First-principles data

1. ordered In$_{0.5}$Ga$_{0.5}$N [#156], +0.75% isotropic strain within the (0001) plane: r2SCAN lowest optical phonon at the zone centre (negative if imaginary) 111.3 cm⁻¹
2. Si2C3 [I-4m2]: PBEsol lowest optical phonon at the zone centre (negative if imaginary) 223.4 cm⁻¹
3. ZnMg$_{2}$O$_{3}$ [#164], biaxially strained by +1% in the (11$\bar{2}$0) plane, cell otherwise fixed: PET-MAD-S 1.6 (machine-learned potential) energy relative to the unstrained cell 2.403 meV/atom, mean in-plane stress, positive in tension 3.938 GPa
4. P$_{4}$S$_{5}$ [#11], at p = 2 GPa: rev-vdW-DF2 volume 20.4 Å³ per atom; vs lab value: P4S5 (P21/m) at ambient pressure: volume = 23.20 Å³/atom (diffraction)
5. InBAsSb [#156]: PET-MAD-S 1.6 (machine-learned potential) shear modulus (Hill average) 39.37 GPa, Young's modulus (Hill average) 98.67 GPa, elastic constant C11 116.8 GPa, elastic constant C12 34.74 GPa, elastic constant C13 31.69 GPa, elastic constant C33 178.3 GPa
6. alpha2-GaTi$_{3}$, uniaxial strain ε = +1.5% along [11$\bar{2}$0]: r2SCAN volume 16.2 Å³ per atom; vs lab value: unstrained GaTi3 (P63/mmc): volume = 16.54 Å³/atom (diffraction)
7. ZrHfSr$_{2}$O$_{6}$ [#25], at p = 3 GPa: PBE0@PBE computed smallest direct gap 6.457 eV
8. ordered In$_{0.5}$Al$_{0.5}$N [#160], at p = 3 GPa: PBEsol change in volume -1.774 %
9. Pt$_{3}$Co$_{3}$Fe$_{2}$ [#99], uniaxial strain ε = +1% along [100]: PBEsol lattice constant c 7.156 Å, density 14.44 g/cm³, mean distance to the nearest neighbour 2.506 Å, shortest distance from Fe to its first shell of neighbours 2.442 Å, longest distance from Fe to its first shell of neighbours 2.796 Å, mean transverse strain -0.376 %
10. Nb$_{2}$HfN$_{3}$ [#164]: LDA density of states within about 0.2 eV of the Fermi level 0.419 states/eV per atom
11. NiCoFe$_{2}$ [#123], uniaxial strain ε = +0.5% along [001]: PBEsol magnetic moment 1.93 μB per atom
12. NaAgBr2 [P4/mmm]: PET-MAD-S 1.6 (machine-learned potential) shear modulus (Hill average) 13.40 GPa, Young's modulus (Hill average) 35.64 GPa, elastic constant C11 51.23 GPa, elastic constant C12 31.87 GPa, elastic constant C13 21.35 GPa, elastic constant C33 63.15 GPa
13. alpha-PbCsI$_{3}$: PBEsol volume 49.1 Å³ per atom; vs lab value: PbCsI3 (Pnma): volume = 44.51 Å³/atom (295 K, diffraction)
14. Y$_{2}$GaScN$_{4}$ [#111]: PBEsol density 4.769 g/cm³, mean distance to the nearest neighbour 2.086 Å, lattice constant a 5.021 Å, lattice constant c 4.814 Å, mean distance from the Y site to its 4 nearest neighbours 2.230 Å
15. ordered Sn$_{0.75}$Si$_{0.25}$O$_{2}$ [#12], biaxially strained by +1% in the (001) plane, cell otherwise fixed: LAK computed smallest direct gap 2.222 eV
16. PtCo$_{2}$Fe [#187]: PBEsol density 12.67 g/cm³, mean distance to the nearest neighbour 2.480 Å, lattice constant a 2.618 Å, lattice constant c 8.142 Å, mean distance from the Pt site to its 12 nearest neighbours 2.628 Å
17. cuprite (Cu$_{2}$O): MACE-MPA-0 (machine-learned potential) (remark: without LO-TO splitting) highest zone-center phonon 596 cm⁻¹; vs lab value: highest zone-centre phonon = 605 cm⁻¹ (cuprite, single crystal, infrared reflectance with Kramers-Kronig transformation)
18. Ga2PAs [Pmn21], on the lattice of In2PAs: r2SCAN computed band gap 0.00 eV; vs lab value: unstrained Ga2PAs (alloy, F-43m): band gap = 2.0 eV (300 K)
19. rock salt ZnO: rigid-ion Morse (force field) bulk modulus 191 GPa; vs lab value: bulk modulus = 194 GPa (powder, 300 K, high-pressure X-ray diffraction)
20. CsCl-type AlCo, uniaxial strain ε = +3% along [111]: PBEsol (remark: without LO-TO splitting) highest zone-center phonon 346 cm⁻¹
21. Al$_{3}$Ga$_{2}$ScN$_{6}$ [#8]: PET-OMat-S (machine-learned potential) bulk modulus 170 GPa
22. GaFe$_{5}$C$_{2}$ [#140]: PBE volume 9.9 Å³ per atom
23. Co$_{6}$LiN$_{4}$ [#187]: PBE density 7.404 g/cm³, mean distance to the nearest neighbour 2.023 Å, lattice constant a 6.037 Å, lattice constant c 2.961 Å, mean distance from the N site to its first shell of neighbours 2.077 Å
24. ordered Ba$_{0.8}$Ca$_{0.2}$O [#139], biaxially strained by +1.6% in the (100) plane, cell otherwise fixed: PBE mean distance to the nearest neighbour 2.577 Å, shortest distance from Ba to its first shell of neighbours 2.564 Å, longest distance from Ba to its first shell of neighbours 3.188 Å